DFT results

Experiment gives unstrained CuAlO2 (P63/mmc) a volume of 9.99 Å³/atom (diffraction). r²SCAN predicts that 2H-copper aluminum dioxide (P6$_3$/mmc, #194) (biaxially strained by -3.6% in the (0001) plane) has an average volume per atom of 9.3 Å³/atom.
rigid-ion Morse (force field) gives Sn2GeSiO8 (Cmmm) (-2.4% uniaxial strain along [001]) an average volume per atom of 10.2 Å³/atom.
GGA-PBEsol gives hexagonal hafnium rhodium germanide (HfRhGe) (P$\bar{6}$2m, #189) (biaxially strained by +1.5% in the (0001) plane) an average volume per atom of 16.2 Å³/atom.
GGA-PBEsol predicts that tetragonal barium titanium tin oxide (Ba$_2$TiSnO$_6$) (P4/mmm, #123) (biaxially strained by -1.5% in the (001) plane) has an average volume per atom of 13.1 Å³/atom.
GGA-PBEsol gives InGa3O6 (R3) (-2.25% uniaxial strain along [0001]) an average volume per atom of 10.3 Å³/atom.
SevenNet-l3i5+D3(BJ) (machine-learned potential) gives trigonal ordered W$_{0.5}$Mo$_{0.5}$SSe (P3m1, #156) (biaxially strained by -2.4% in the (0001) plane) an average volume per atom of 18.1 Å³/atom.
GGA-PBEsol predicts that cubic perovskite BaGeO3 (Pm-3m) (at 2 GPa) has an average volume per atom of 11.8 Å³/atom.
In experiments on unstrained La2S3 (Pnma), the volume is 25.78 Å³/atom (diffraction). GGA-PBE predicts that alpha-dilanthanum trisulfide (biaxially strained by +1% in the (001) plane) has an average volume per atom of 25.6 Å³/atom.
GFN1-xTB (tight binding) predicts that orthorhombic AlB$_5$N$_6$ (Amm2, #38) (remark: doubtful: it relaxed to a cell whose proportions differ from the given one's by over 8%) has an average volume per atom of 11.0 Å³/atom.
r²SCAN gives monoclinic hafnium zirconium carbide (Hf$_2$ZrC$_3$) (P2/m, #10) an average volume per atom of 12.7 Å³/atom.
GGA-PBE predicts that GeSc2SeTe3 (Imm2) (+3% biaxial strain in the (100) plane) has an average volume per atom of 29.6 Å³/atom.
When SrSnO3 (Pnma) is measured, the volume is 13.07 Å³/atom (diffraction). GGA-PBEsol predicts that cubic strontium tin oxide has an average volume per atom of 13.4 Å³/atom.
GFN1-xTB (tight binding) predicts that In3Ga3Al2As8 (P3m1) (+2.4% biaxial strain in the (0001) plane) has an average volume per atom of 24.9 Å³/atom.
Measurements on CaF2 (Fm-3m) find a volume of 13.58 Å³/atom (diffraction). SevenNet-0+D3(BJ) (machine-learned potential) predicts that alpha-calcium difluoride has an average volume per atom of 13.7 Å³/atom.
GGA-PBEsol gives CsCl-type cobalt monoaluminide an average volume per atom of 11.2 Å³/atom.
MACE-MPA-0 (machine-learned potential) predicts that tetragonal Ru-Co-Pt-Al compound Ru$_2$Co$_2$PtAl$_5$ (P4mm, #99) (uniaxially strained by -1.2% along [001]) has an average volume per atom of 13.0 Å³/atom.
GGA-PBEsol predicts that W2Rh2C (R-3m) (-0.75% biaxial strain in the (0001) plane) has an average volume per atom of 12.7 Å³/atom.
In the lab, Rb2WCl6 (Fm-3m) shows a volume of 27.42 Å³/atom (293 K, diffraction). PET-MAD-S 1.6 (machine-learned potential) gives cubic rubidium tungsten chloride (Rb$_2$WCl$_6$) (Fm$\bar{3}$m, #225) an average volume per atom of 27.0 Å³/atom.
MACE-MPA-0 (machine-learned potential) predicts that rhombohedral silver lithium bismuth oxide (AgLiBi$_2$O$_6$) (R3, #146) has an average volume per atom of 13.6 Å³/atom.
Experimentally, In2O3 (R-3c) has a volume of 12.61 Å³/atom (diffraction). GGA-PBEsol gives rhombohedral diindium trioxide an average volume per atom of 12.8 Å³/atom.
PBEsol+U predicts that rhombohedral ordered Cd$_{0.5}$Zn$_{0.5}$S$_{0.5}$Se$_{0.5}$ (R3m, #160) (biaxially strained by +0.5% in the (0001) plane) has an average volume per atom of 23.2 Å³/atom.
DFT-LDA predicts that ReW2O9 (P-3m1) has an average volume per atom of 13.5 Å³/atom.
BLYP predicts that NbHfO4 (P-4m2, tetragonal) (+0.75% uniaxial strain along [100]) has an average volume per atom of 11.6 Å³/atom.
In the lab, SiF4 (I-43m) at ambient pressure shows a volume of 15.83 Å³/atom (diffraction). r2SCAN+D3(BJ) gives SiF4 (I4/mmm) (at 2 GPa) (remark: doubtful) an average volume per atom of 9.7 Å³/atom.
GGA-PBEsol gives orthorhombic barium hafnium zirconium oxide (Ba$_3$HfZr$_2$O$_9$) (Cmmm, #65) an average volume per atom of 14.5 Å³/atom.
GGA-PBE predicts that orthorhombic chromium ruthenium boride (CrRuB) (Pmma, #51) has an average volume per atom of 10.4 Å³/atom.
When unstrained Si3N4 (P63/m) is measured, the volume is 10.42 Å³/atom (diffraction). SCAN gives willemite-II Si3N4 (I-43d) (-1.5% biaxial strain in the (111) plane) an average volume per atom of 9.3 Å³/atom.
GGA-PBEsol gives hexagonal zirconium tungsten carbide (ZrWC$_2$) (P$\bar{6}$m2, #187) (biaxially strained by +2% in the (0001) plane) an average volume per atom of 11.9 Å³/atom.
PET-OMAD-S (machine-learned potential) predicts that MgVOs2C4 (P4mm) has an average volume per atom of 11.4 Å³/atom.
SevenNet-0 (machine-learned potential) predicts that rhombohedral bismuth aluminum oxide (BiAlO$_3$) (R3, #146) has an average volume per atom of 12.4 Å³/atom.
r²SCAN gives orthorhombic strontium lead titanium oxide (SrPbTi$_2$O$_6$) (Imm2, #44) (uniaxially strained by +1.5% along [001]) an average volume per atom of 12.4 Å³/atom.
DFT-LDA gives tetragonal NiC$_3$P$_4$ (I$\bar{4}$2m, #121) (under 4 GPa) an average volume per atom of 10.7 Å³/atom.